| Compound | Symmetry | System | experiment | Theory | Remark | Result |
|---|---|---|---|---|---|---|
| Ca2La3N4 | C2/m | - | - | optB86b-vdW | the magnetic order is undecided | magnetic moment per atom 0.07 μ_B/atom |
| tetragonal Cu2GaBSe4 | No. 82 | - | - | Meep, on r2SCAN with the gap of HSE06 | - | 193 nm extinction ratio as a wire-grid polarizer 30.4 dB; pass-axis transmittance of the wire grid at 193 nm 26 % |
| orthorhombic BaIn2 | No. 74 | spin-orbit: if heavy | - | r²SCAN | - | r2SCAN logarithmically averaged phonon energy ħω_log, with the spin-orbit coupling correction if any 9.4 meV; λ⟨ω²⟩ (r2SCAN, with any SOC correction) 21 meV²; clean-limit depairing current density 0.00 MA/cm² |
| chalcopyrite MgSiP2 | I-42d | - | - | r²SCAN | - | lattice contribution to the thermal conductivity at 300 K, maximized over direction (Boltzmann equation, r2SCAN functional) 26.63 W/(m K) |
| cubic Cs3Bi (caesium bismuthide) | No. 225 | - | - | HSE06, with r2SCAN's spin-orbit correction | - | computed absorber energy bandgap (Eg) in the photodiode 0.59 eV |
| monoclinic MgAg4In | No. 12 | - | - | r²SCAN | - | mean atomic volume 18.2 Å^3/atom |
| monoclinic NaIn2As2 | No. 12 | - | - | r2SCAN+rVV10 | - | bulk elastic modulus 35 GPa |
| tetragonal zinc orthotitanate | - | - | Zn2TiO4 (cubic inverse spinel, Fd-3m): optical gap = 3.56 eV (direct Tauc plot, phase assigned within multiphase powder, diffuse reflectance Tauc plot) | r2SCANh | - | computed band-gap energy 3.79 eV |
| cubic Nb6PtGe | No. 200 | - | - | r2SCAN+rVV10 | - | theoretical density 10.05 g/cm3; ΔE vs. competing phases 62 meV per atom; crystal binding energy relative to isolated atoms 6.73 eV per atom; total density of states (TDOS) at EF 1.21 per eV per atom |
| orthorhombic Au2(SeO3)2(SeO4) | No. 36 | - | - | DD-r2SCANH with spin-orbit coupling | - | excess of the smallest direct bandgap over the fundamental bandgap at the DD-r2SCANH level 0.13 eV |
| LaMg4Zn2 | Pnnm | - | - | r²SCAN | - | ratio of the second-largest to the largest principal plasma energy 0.86; planar-surface αs 29 %; luminous transmittance in daylight (10 nm film) 23 %; negative of the ratio of the real to the imaginary part of the permittivity at 633 nm 0.86; R(633 nm) 74 %; reflectance difference between polarizations at 633 nm 4 points |
| Ba2LaMn2O7 | I4/mmm | - | - | PBEsol+DMFT at 600 K | - | change in resistivity ρ on lowering the assumed scattering rate from Γ to Γ/10 7 %; electronic thermal conductivity κe in the paramagnetic state at 600 K from DMFT 1.4 W/(m K); DMFT power factor in the paramagnetic state at 600 K 0.0 μW/(cm K²) |
| monoclinic SiTeS | No. 14 | - | - | vdW-DF-cx | - | theoretical density 3.68 g/cm3; ΔE vs. competing phases 38 meV per atom |
| brannerite-type MnV2O6 | C2/m | - | - | r2SCAN+U | the magnetic order is undecided | magnetic moment per atom 0.56 μ_B/atom |
| tetragonal Nb5Sb4 | No. 87 | (210)-oriented surface | - | r2SCAN+rVV10 | perhaps lowered by a distortion | γ_surf 1.22 J/m2 |
| orthorhombic CaCd2Se2S | No. 36 | - | - | ensemble Monte Carlo (on r2SCAN's valleys corrected by HSE06) | - | average electron velocity over the first 50 nm at 100 kV/cm 1.66 10⁷ cm/s; electron drift velocity vd at E = 100 kV/cm 1.29 10⁷ cm/s |
| hexagonal TmGaO3 | No. 185 | - | - | Boltzmann equation in r2SCAN | - | proportion of κL due to wave-like phonon tunnelling at 300 K (Boltzmann equation, r2SCAN) 3.93 %; lattice thermal conductivity anisotropy ratio κ_max/κ_min at 300 K (BTE, r2SCAN) 1.22; lattice thermal conductivity along the least conductive direction at 300 K (BTE, r2SCAN) 14.63 W/(m K); mean relative spectral width of the phonon modes at 300 K from Boltzmann transport theory at the r²SCAN level 1.92 %; orientation-averaged phonon thermal conductivity at 300 K from r²SCAN Boltzmann transport calculations 15.72 W/(m K); mean phonon thermal conductivity κph at 300 K and 20 nm grain size calculated with the r2SCAN functional 3.74 W/(m K) |
| Th2Cu7Ga3 | P2/m | - | - | r²SCAN | - | theoretical density 9.69 g/cm3; ΔE vs. competing phases 6 meV per atom; crystal binding energy relative to isolated atoms 4.31 eV per atom; total density of states (TDOS) at EF 0.44 per eV per atom |
| tetragonal NdFeCoSi2 | No. 119 | - | - | r²SCAN | 4f moments left out | magnetic moment per atom 0.06 μ_B/atom |
| orthorhombic LaPdSi2 | No. 63 | - | - | r²SCAN | - | formation energy from the elements -0.90 eV per atom |
| tetragonal BaLa2PdO5 | No. 127 | - | - | r²SCAN | - | κL along a at 300 K (BTE, r2SCAN) 2.58 W/(m K); r2SCAN lattice thermal conductivity κL in the b direction at 300 K from the phonon Boltzmann equation 2.58 W/(m K); lattice thermal conductivity κL in the c direction at 300 K from the phonon BTE with the r2SCAN functional 2.58 W/(m K); thermal-conductivity-weighted median phonon mean free path at 300 K from r2SCAN BTE calculations 5.4 nm; direction-averaged phonon thermal conductivity of the isotopically pure crystal at 300 K from the Boltzmann transport equation with r2SCAN 2.59 W/(m K); four-phonon contribution to the total scattering rate of heat-carrying phonons at 300 K (BTE, r2SCAN) 12.6 % |
| cubic TbBi (terbium bismuthide) | No. 221 | (100)-oriented surface | - | r2SCAN+rVV10 | perhaps lowered by a distortion | γ_surf 0.70 J/m2 |
| rhombohedral Ag6In | No. 148 | (3-2-12)-oriented surface | - | r²SCAN | - | vacuum work function 4.28 eV |
| wurtzite magnesium sulphide | - | - | MgS (Fm-3m): volume = 17.61 Å³/atom (diffraction) | r2SCAN+rVV10 | - | mean atomic volume 22.5 Å^3/atom |